First-principles data

DFT-LDA predicts that GeO2 (I4/mmm) has a density of 4.615 g/cm^3, an average nearest-neighbor distance of 1.750 Å, a unit cell dimension a of 10.02 Å, a c-axis lattice parameter of 2.998 Å and an avg. distance from Ge to its 4 NNs of 1.755 Å. In experiments on GeO2 (phase not stated), the density is 4.28 g/cm³.

r2SCAN meta-GGA predicts that HfN6W3Zr2 (No. 143) has a density of 11.82 g/cm^3, an average nearest-neighbor distance of 2.098 Å, a unit cell dimension a of 5.257 Å, a c-axis lattice parameter of 5.849 Å, an avg. distance from Hf to its 3 NNs of 2.200 Å and an avg. distance from Zr to its 3 NNs of 2.176 Å.

DFT (PBE) predicts that CoGe6Ni2 (No. 71) has a density of 7.232 g/cm^3, an average nearest-neighbor distance of 2.467 Å, a unit cell dimension a of 4.050 Å, a lattice parameter b of 5.721 Å, a c-axis lattice parameter of 12.13 Å and an avg. distance from Ge to its 4 NNs of 2.478 Å.

DFT (PBEsol) predicts that Al2AsGaInP3 (No. 6) has a density of 3.810 g/cm^3, an average nearest-neighbor distance of 2.396 Å, a unit cell dimension a of 6.888 Å, a lattice parameter b of 3.970 Å, a c-axis lattice parameter of 13.15 Å and a β angle of the conventional unit cell of 99.84 °.

DFT (PBEsol) predicts that Na4Ag3AuTe2Se2 (Fmm2) has a density of 6.189 g/cm^3, an average nearest-neighbor distance of 2.874 Å, a unit cell dimension a of 8.672 Å, a lattice parameter b of 8.695 Å, a c-axis lattice parameter of 14.60 Å and an avg. distance from Ag to its 12 NNs of 3.051 Å.

DFT (PBEsol) gives In2AlGaN4 (P3m1) a density of 6.026 g/cm^3, an average nearest-neighbor distance of 1.975 Å, a unit cell dimension a of 3.332 Å, a c-axis lattice parameter of 10.96 Å, an avg. distance from Ga to its 4 NNs of 1.991 Å and an avg. distance from Al to its 4 NNs of 1.965 Å.

DFT (PBE) predicts that calcite-type BO3V has a density of 3.996 g/cm^3, an average nearest-neighbor distance of 1.519 Å, a unit cell dimension a of 4.643 Å, a c-axis lattice parameter of 14.66 Å and an avg. distance from V to its 6 NNs of 2.039 Å. In the lab, it shows a = 4.573, c = 14.32 Å (diffraction).

DFT (PBEsol) gives BaSrCa8 (P4/m) a density of 2.094 g/cm^3, an average nearest-neighbor distance of 3.861 Å, a unit cell dimension a of 8.772 Å, a c-axis lattice parameter of 5.622 Å, an avg. distance from Sr to its 12 NNs of 3.934 Å and an avg. distance from Ba to its 12 NNs of 3.975 Å.

DFT (PBE) gives CdS4Zn3 (No. 215) a density of 4.205 g/cm^3, an average nearest-neighbor distance of 2.393 Å, a unit cell dimension a of 5.566 Å, an avg. distance from Zn to its 4 NNs of 2.373 Å and an avg. distance from Cd to its 4 NNs of 2.530 Å.

PBE+D3(BJ) predicts that Bi2InSbSe3Te3 (No. 8) has a density of 7.093 g/cm^3, an average nearest-neighbor distance of 2.863 Å, a unit cell dimension a of 19.69 Å, a lattice parameter b of 4.205 Å, a c-axis lattice parameter of 7.313 Å and a β angle of the conventional unit cell of 99.74 °.

DFT (PBEsol) gives InAlGaAs3 (C2221) a density of 4.938 g/cm^3, an average nearest-neighbor distance of 2.490 Å, a unit cell dimension a of 5.796 Å, a lattice parameter b of 17.46 Å, a c-axis lattice parameter of 5.798 Å and an avg. distance from Ga to its 4 NNs of 2.469 Å.

DFT (PBEsol) gives AuScSi (No. 189) a density of 8.824 g/cm^3, an average nearest-neighbor distance of 2.607 Å, a unit cell dimension a of 6.680 Å, a c-axis lattice parameter of 3.944 Å and an avg. distance from Au to its 12 NNs of 2.891 Å.

DFT (PBEsol) gives AlGaO4Rb2 (No. 119) a density of 4.006 g/cm^3, an average nearest-neighbor distance of 2.161 Å, an avg. distance from Al to its 4 NNs of 1.737 Å and an avg. distance from Ga to its 4 NNs of 1.810 Å.

DFT (PBE) predicts that AlLiSe2 (No. 8) has a density of 3.347 g/cm^3, an average nearest-neighbor distance of 2.382 Å and an avg. distance from Se to its 4 NNs of 2.496 Å.

DFT (PBEsol) predicts that AlInB3N5 (Cm) has a density of 4.946 g/cm^3, an average nearest-neighbor distance of 1.664 Å, a unit cell dimension a of 14.60 Å, a lattice parameter b of 2.801 Å, a c-axis lattice parameter of 4.176 Å and a β angle of the conventional unit cell of 106.2 °.

DFT (PBEsol) predicts that Hf2N5Ti2V (No. 44) has a density of 9.455 g/cm^3, an average nearest-neighbor distance of 2.130 Å, a unit cell dimension a of 3.055 Å, a lattice parameter b of 4.332 Å, a c-axis lattice parameter of 15.22 Å and an avg. distance from Hf to its 6 NNs of 2.180 Å.

DFT (PBE) predicts that Ti2N2S (Cmc21) has a density of 2.792 g/cm^3, an average nearest-neighbor distance of 1.985 Å, a unit cell dimension a of 11.48 Å, a lattice parameter b of 5.996 Å, a c-axis lattice parameter of 5.386 Å and an avg. distance from S to its 2 NNs of 2.293 Å.

DFT (PBE) predicts that CoSiTi (No. 189) has a density of 5.757 g/cm^3, an average nearest-neighbor distance of 2.415 Å, a unit cell dimension a of 6.024 Å, a c-axis lattice parameter of 3.714 Å and an avg. distance from Si to its 9 NNs of 2.478 Å.

r2SCAN meta-GGA gives Ag5CdIn2 (No. 139) a density of 9.709 g/cm^3, an average nearest-neighbor distance of 2.958 Å, a unit cell dimension a of 6.104 Å, a c-axis lattice parameter of 8.093 Å, an avg. distance from Ag to its 12 NNs of 2.989 Å and an avg. distance from Cd to its 12 NNs of 2.989 Å.

DFT (PBE) predicts that LaSnPb2 (P4/mmm) has a density of 9.327 g/cm^3, an average nearest-neighbor distance of 3.477 Å, a unit cell dimension a of 4.917 Å, a c-axis lattice parameter of 4.949 Å, an avg. distance from Pb to its 12 NNs of 3.484 Å and an avg. distance from Sn to its 12 NNs of 3.484 Å.

DFT (PBEsol) gives ScAlTaNbO8 (Cm) a density of 5.154 g/cm^3, an average nearest-neighbor distance of 1.902 Å, a unit cell dimension a of 12.52 Å, a lattice parameter b of 3.844 Å, a c-axis lattice parameter of 6.638 Å and a β angle of the conventional unit cell of 107.2 °.

DFT (PBE) predicts that Cu6FeHfSb4 (No. 107) has a density of 8.598 g/cm^3, an average nearest-neighbor distance of 2.669 Å, a unit cell dimension a of 5.755 Å, a c-axis lattice parameter of 12.86 Å, an avg. distance from Fe to its 9 NNs of 2.795 Å and an avg. distance from Hf to its 9 NNs of 2.834 Å.

r2SCAN meta-GGA gives PbS4Sn3 (No. 221) a density of 5.726 g/cm^3, an average nearest-neighbor distance of 2.927 Å, a unit cell dimension a of 5.853 Å, an avg. distance from Pb to its 6 NNs of 2.927 Å and an avg. distance from Sn to its 6 NNs of 2.927 Å.

DFT (PBE) predicts that AlCdInTe4 (No. 82) has a density of 5.151 g/cm^3, an average nearest-neighbor distance of 2.719 Å, a unit cell dimension a of 6.279 Å, a c-axis lattice parameter of 12.50 Å, an avg. distance from In to its 4 NNs of 2.854 Å and an avg. distance from Al to its 4 NNs of 2.660 Å.